Computed values

## HfVSSe₃ (space group P3m1)
HSE06 hybrid DFT results
magnetic moment: 0.17 μB per atom

## CuPt-ordered In₀.₅Ga₀.₅P, -3.6% biaxial strain parallel to (10-10), zero out-of-plane strain
PET-OMat-S+D3(BJ) (machine-learned potential) results
remark: without LO-TO splitting
highest zone-center phonon: 394 cm⁻¹
experiment: unstrained In0.5Ga0.5P (alloy, F-43m): highest zone-centre phonon = 372 cm⁻¹ (infrared transmission)

## ordered Ga₀.₅Al₀.₅As₀.₅Sb₀.₅ (space group P3m1)
SCAN results
calculated band gap: 0.44 eV

## Ta5Ge3 (space group P63/mcm)
DFT (PBEsol) results
volume: 16.4 Å³ per atom

## TiTa₃C₄ (space group Pmmm)
DFT (PBE) results
formation energy: -0.76 eV per atom

## BiVP₂Br₂ (space group P-6m2)
PBE+D3(BJ) results
calculated band gap: 0.00 eV

## AgInMo2O8 (space group I-4), at 5 GPa
HSE06@PBE results
calculated band gap: 2.50 eV
experiment: AgInMo2O8 (phase not stated): optical gap = 2.25 eV (powder, nanostructure, hydrothermal nanosheets, UV-vis diffuse reflectance)

## TiMoC (space group P3m1)
DFT (PBEsol) results
density of states within about 0.2 eV of the Fermi level: 0.639 states/eV per atom
mean Fermi velocity: 2.082 10⁵ m/s